DFT results

[PET-OMat-S (machine-learned potential)] B20 MnSi [P213]: bulk modulus = 155 GPa [expt.: bulk modulus = 164 GPa]
[HSE06@PBE] In2GaBAs4 [I-4], -2% biaxial strain in the (100) plane: calculated smallest direct gap = 1.129 eV
[DFT (LDA)] dolomite-type SrB2SnO6 [R-3]: hole mass (harmonic mean over directions) = 2.760 m_e
[DFT-r2SCAN] Pb2ZrSnO6 [P4/mmm]: density = 8.537 g/cm³, mean distance to the nearest neighbour = 2.216 Å, lattice constant a = 4.134 Å, lattice constant c = 8.197 Å, mean distance from the Zr site to its 6 nearest neighbours = 2.072 Å
[MACE-MPA-0 (machine-learned potential)] Fe5Cu3 [I4/mmm]: volume = 12 Å³ per atom
[DFT (LDA)] Ti [Fm-3m]: bulk modulus = 124 GPa [expt.: Ti (P63/mmc): bulk modulus = 110 GPa (commercial purity)]
[rev-vdW-DF2] ordered MoSe0.25Te1.75 [P3m1], +0.5% uniaxial strain along [1-100]: hole mass (harmonic mean over directions) = 1.424 m_e, energy relative to the unstrained cell = 0.202 meV/atom, uniaxial stress, positive in tension = 0.578 GPa
[DFT-PBE] ZrNbFe4 [P-3m1]: largest spin moment on one atom = 1.770 μB
[DFT-PBE] Co2Ru2GeSi3 [Pm]: density of states within about 0.2 eV of the Fermi level = 0.612 states/eV per atom, spin polarisation near the Fermi level = 1.45 %, largest spin moment on one atom = 0.510 μB
[revPBE+D3(BJ)] Ba2PCl [R-3m], -0.8% uniaxial strain along [11-20]: calculated band gap = 1.2 eV
[DFT (LDA)] ordered In0.4Al0.6N [R-3m], +2.4% biaxial strain in the (0001) plane: hole mass (harmonic mean over directions) = 0.790 m_e
[DFT-PBEsol] ScIn2AlO6 [R3], R3 order with 100% unlike pairs: calculated band gap = 2.6 eV
[PET-OMAD-S (machine-learned potential)] SrHfAu8Sb4 [C2/m]: volume = 21 Å³ per atom
[DFT-r2SCAN] WO3 [P-421m], at 8 GPa: density = 7.146 g/cm³, mean distance to the nearest neighbour = 1.793 Å, shortest distance from W to another atom = 1.773 Å [expt.: WO3 (P21/c) at ambient pressure: density = 7.16 g/cm³]
[DFT-PBEsol] NaBiS2 [I41/amd]: hole mass (harmonic mean over directions) = 0.130 m_e
[DFT-PBE] SrFe2P4O14 [P-1], spins alternating (001) planes: largest spin moment on one atom = 4.645 μB
[DFT-PBE] Li2NiMn3O8 [R-3m], +0.5% biaxial strain in the (0001) plane (remark: not the ground state): largest spin moment on one atom = 2.460 μB, energy relative to the unstrained cell = 0.456 meV/atom, mean in-plane stress, positive in tension = 1.417 GPa [expt.: LiNi0.5Mn1.5O4 (P4332): ordered moment = 2.8 μB (for Mn, at 5 K, by neutron diffraction, on a powder)]
[DFT-PBE] NaCuClBr [R3m] (remark: doubtful): density = 3.707 g/cm³, mean distance to the nearest neighbour = 2.597 Å, mean distance from the Cu site to its 6 nearest neighbours = 2.773 Å
[DFT-PBEsol] ZrV5CN5 [P3m1]: density of states within about 0.4 eV of the Fermi level = 0.458 states/eV per atom
[DFT (LDA)] NbMn2Al [Fm-3m], -0.5% biaxial strain in the (001) plane: density of states within about 0.2 eV of the Fermi level = 0.851 states/eV per atom, mean Fermi velocity = 2.253 10⁵ m/s, spin polarisation near the Fermi level = -82.09 %, largest spin moment on one atom = 1.086 μB
[DFT-PBE] LaMnAs [Amm2]: formation energy = -0.7 eV per atom
[PET-OMat-S (machine-learned potential)] LaAl3C3 [P63/mmc], at 6 GPa: volume = 13 Å³ per atom
[SevenNet-l3i5+D3(BJ) (machine-learned potential)] InGaSSe [Pm], -0.75% uniaxial strain along [100]: volume = 26 Å³ per atom
[PBE+D3(BJ)] Ga6AlAs3Sb4 [R3m]: formation energy = -0.2 eV per atom